Calculated properties

Formula; Symmetry; Case; Functional; Remark; Result; lab value
trigonal HfSnS4; P-3m1; under biaxial strain of +1.5% in the (0001) plane; rev-vdW-DF2; -; V/N 23.2 Å³/atom; -
monoclinic Cr4AlInB4; C2/m; -; r²SCAN; -; formation energy from the elements -0.19 eV/atom; -
orthorhombic K4SiGeP4; I222; uniaxial ε_[001] = +2%, ε⊥ = 0; GGA-PBEsol; -; "min. optical phonon freq. at Γ (imag. as negative) 74.93 cm-1; ε∞ (isotropic average) 5.877; n_avg (long-wavelength limit, mean over directions) 2.424"; -
orthorhombic TiPdGeSi; Pmn21; -; GGA-PBEsol; -; V/N 15.7 Å³/atom; -
rhombohedral LaPt2Si; R-3m; -; GGA-PBEsol; -; "bulk resistivity × MFP, directional mean 12.96 10⁻¹⁶ Ω m²; basal-plane ρλ 10.65 10⁻¹⁶ Ω m²; ρ0λ along c 22.90 10⁻¹⁶ Ω m²; Poisson's ratio (Hill) 0.373; polycrystalline longitudinal elastic wave velocity vl 3.852 km s⁻¹; polycrystalline transverse sound velocity 1.733 km s⁻¹"; -
delta-tungsten mononitride; P-6m2; -; PET-OMAD-S (machine-learned potential); -; "elastic stiffness c44 76.79 GPa; Poisson's ratio (Hill) 0.354; polycrystalline longitudinal elastic wave velocity vl 5.635 km s⁻¹; polycrystalline transverse sound velocity 2.680 km s⁻¹; ΘD (elastic) 415.2 K"; -
rhombohedral KTlI2; R3m; -; HSE; -; calculated Eg 3.61 eV; -
orthorhombic BaCa2ZnO4; Cmmm; -; LDA; -; calculated Eg 1.89 eV; -
stannite Cu2HgGeS4; I-42m; under biaxial strain of +0.5% in the (110) plane; GAM; -; V/N 21.6 Å³/atom; unstrained Cu2HgGeS4 (I-42m): volume = 19.84 Å³/atom (diffraction)
rhombohedral SrZn2Ga; R-3m; -; PET-OMAD-S (machine-learned potential); without LO-TO splitting; ω_max(Γ) 201 cm-1; -
tetragonal BaRa2PbF8; P4/mmm; -; GGA-PBEsol; -; formation energy from the elements -3.44 eV/atom; -
tetragonal CdZnTe2; P-4m2; -; DD-r2SCANH; -; calculated Eg 1.90 eV; -